DFT results

1. Mg2Zn2STe3 (Pmm2): PBEsol longitudinal speed of sound in a polycrystal 3.969 km/s, transverse speed of sound in a polycrystal 1.992 km/s, elastic Debye temperature 219.5 K
2. Sn3GeS8 (C2): LDA (remark: doubtful: it relaxed to a cell whose proportions differ from the given one's by over 8%) longitudinal speed of sound in a polycrystal 3.271 km/s, transverse speed of sound in a polycrystal 1.870 km/s, elastic Debye temperature 213.6 K
3. orthorhombic LaAgZnAl2 (#44): PBEsol longitudinal speed of sound in a polycrystal 4.795 km/s, transverse speed of sound in a polycrystal 2.653 km/s, elastic Debye temperature 323.2 K
4. orthorhombic Ba2Mg2SeS3 (#25): PBEsol longitudinal speed of sound in a polycrystal 4.575 km/s, transverse speed of sound in a polycrystal 2.517 km/s, elastic Debye temperature 284.0 K
5. tetragonal Nb4VCrMn6 (#139): PBEsol longitudinal speed of sound in a polycrystal 6.571 km/s, transverse speed of sound in a polycrystal 3.275 km/s, elastic Debye temperature 465.6 K
6. orthorhombic Ti3TaNb2Mn3Ru3 (#35): PBEsol longitudinal speed of sound in a polycrystal 6.231 km/s, transverse speed of sound in a polycrystal 3.277 km/s, elastic Debye temperature 452.2 K
7. orthorhombic Na3Ba2CaP2Sb (#38): PBEsol longitudinal speed of sound in a polycrystal 4.252 km/s, transverse speed of sound in a polycrystal 2.555 km/s, elastic Debye temperature 278.4 K
8. monoclinic NaLi3H4Se4 (#5): PBEsol longitudinal speed of sound in a polycrystal 2.969 km/s, transverse speed of sound in a polycrystal 1.468 km/s, elastic Debye temperature 184.1 K
9. cubic SiGe3C4 (#215): PET-OMAD-S (machine-learned potential) longitudinal speed of sound in a polycrystal 8.530 km/s, transverse speed of sound in a polycrystal 5.313 km/s, elastic Debye temperature 772.7 K
10. cubic LaYAgZn (#216): PET-MAD-S 1.6 (machine-learned potential) longitudinal speed of sound in a polycrystal 3.511 km/s, transverse speed of sound in a polycrystal 1.760 km/s, elastic Debye temperature 200.4 K
11. cubic Nb3Mo (#225): PET-MAD-S 1.6 (machine-learned potential) longitudinal speed of sound in a polycrystal 4.315 km/s, transverse speed of sound in a polycrystal 1.826 km/s, elastic Debye temperature 236.9 K; vs experimental value: Nb3Mo (alloy, Im-3m): Debye temperature 305 K (calorimetric, low-temperature specific heat)
12. monoclinic MgBePN3 (#8): PBEsol longitudinal speed of sound in a polycrystal 9.831 km/s, transverse speed of sound in a polycrystal 5.490 km/s, elastic Debye temperature 860.5 K
13. tetragonal Sm2ZnGa (#123): PBEsol longitudinal speed of sound in a polycrystal 3.289 km/s, transverse speed of sound in a polycrystal 1.893 km/s, elastic Debye temperature 217.6 K
14. monoclinic Cs2Li2Cd2TeSe3 (#5): PBEsol longitudinal speed of sound in a polycrystal 2.863 km/s, transverse speed of sound in a polycrystal 1.644 km/s, elastic Debye temperature 177.3 K
15. orthorhombic Ga5Al3Sb2As6 (#38): PET-OMAD-S (machine-learned potential) longitudinal speed of sound in a polycrystal 4.709 km/s, transverse speed of sound in a polycrystal 2.688 km/s, elastic Debye temperature 307.6 K
16. Hg4S3Te (R3m): LDA longitudinal speed of sound in a polycrystal 3.163 km/s, transverse speed of sound in a polycrystal 1.295 km/s, elastic Debye temperature 145.1 K